Calculated properties

Compound & Symmetry & System & Theory & Remark & Result & measured \\
\hline
(11$\bar{2}$0)-oriented K$_{2}$Na$_{2}$HgAs$_{2}$ surface & R$\bar{3}$m & 13.3 Å slab & BLYP & - & ionization potential (IP) 2.37 eV & - \\
Pd5NiGeSi2 & Amm2 & (010) surface, 22.5 Å film & MACE-MPA-0 (machine-learned potential) & - & surface energy γ 1.38 J/m2 & - \\
CrGaB$_{2}$O$_{6}$ & R$\bar{3}$ & - & TASK & - & largest single-site spin moment (m$_{max}$) 3.069 μ_B & - \\
ordered Cd$_{0.625}$Zn$_{0.375}$S & P3m1 & neutral Zn-site vacancy ($\mathrm{V_{Zn}}$) (site 3 of 3), 48-atom supercell, elemental reference states & SOGGA & doubtful: it includes the strain energy of another functional's geometry & ΔE$_{f}$ 4.05 eV & - \\
SnGeSeTe & R3m & (010) surface, 6.3 Å film & r²SCAN & - & E$_{vac}$ − E$_{CBM}$ 4.15 eV & - \\
PtSnTe & Pca2$_{1}$ & neutral Pt antisite on the Te site ($\mathrm{Pt_{Te}}$), 24-atom supercell, elemental reference states & LDA & doubtful: it includes the strain energy of another functional's geometry & ΔE$_{f}$ 2.30 eV & - \\
AsP & P3m1 & 2D sheet, 4-layer slab & HSE06+D3(BJ) & - & calculated direct gap E$_{g}$,dir 1.503 eV & bulk AsP (alloy, Cmce): band gap = 0.23 eV (FTIR absorption) \\
NbMo$_{6}$ & R$\bar{3}$ & neutral Nb-site vacancy ($\mathrm{V_{Nb}}$), 35-atom simulation cell & PBEsol & - & electronic density of states near the Fermi level (within about 0.4 eV) 0.637 states/eV per atom & - \\
(100)-oriented In$_{2}$Ga$_{2}$S$_{5}$Se surface & C2 & 18.6 Å slab & sX-LDA & doubtful: the cells may differ in a second way, such as a distortion that only some of them made, so their differences needn't come from the stated change & calculated direct gap E$_{g}$,dir 1.538 eV & - \\
(11$\bar{2}$0)-oriented Sr$_{3}$SSe$_{2}$ surface & P$\bar{3}$m1 & 6.5 Å slab & LDA & doubtful: it includes the strain energy of another functional's geometry & surface energy γ 1.04 J/m2 & - \\
MnNi$_{2}$S$_{6}$ & C2/m & 2D sheet, thickness 1 layer & HISS & - & calculated energy band gap 0.78 eV & - \\
Ca$_{2}$MnSbO$_{6}$ & P2$_{1}$/m & substitutional Pt on the Mn site ($\mathrm{Pt_{Mn}}$), substitution level 1/4 & r²SCAN & not the ground state & total magnetization of the cell 13 μ_B; largest single-site spin moment (m$_{max}$) 3.778 μ_B & - \\